2H-MoS2 [P6_3/mmc, hexagonal] by r2SCAN+rVV10 -> electron DOS effective mass 2.4 m₀, conduction band effective density of states N_c at 300 K 9.5e+19 per cm³, ΔE to next CB 0.00 eV, hole effective mass m_p* 0.75 m₀, m_h* (DOS) 0.76 m₀, valence band effective density of states N_v at 300 K 1.7e+19 per cm³ [lab value: hole mass = 0.8 m_e (2H, in the basal plane, 20 K, ARPES)]
At2SiSm2 [R-3m, rhombohedral] by r2SCAN+rVV10 -> electron DOS effective mass 1.5 m₀, conduction band effective density of states N_c at 300 K 4.6e+19 per cm³, ΔE to next CB 2.58 eV, hole effective mass m_p* 0.72 m₀, m_h* (DOS) 1.4 m₀, valence band effective density of states N_v at 300 K 4.3e+19 per cm³
BaCl8MnNa2 [P2/m, monoclinic] by r2SCAN+U+rVV10 -> electron DOS effective mass 21 m₀, conduction band effective density of states N_c at 300 K 2.5e+21 per cm³, spacing of the two lowest conduction bands in the spin channel of the CBM 0.22 eV, hole effective mass m_p* 2.7 m₀, m_h* (DOS) 7.4 m₀, valence band effective density of states N_v at 300 K 5e+20 per cm³
InAlF4 [C2/c] by DFT (r2SCAN) -> electron DOS effective mass 3.5 m₀, conduction band effective density of states N_c at 300 K 1.6e+20 per cm³, ΔE to next CB 0.12 eV, hole effective mass m_p* 1.2 m₀, m_h* (DOS) 2.6 m₀, valence band effective density of states N_v at 300 K 1e+20 per cm³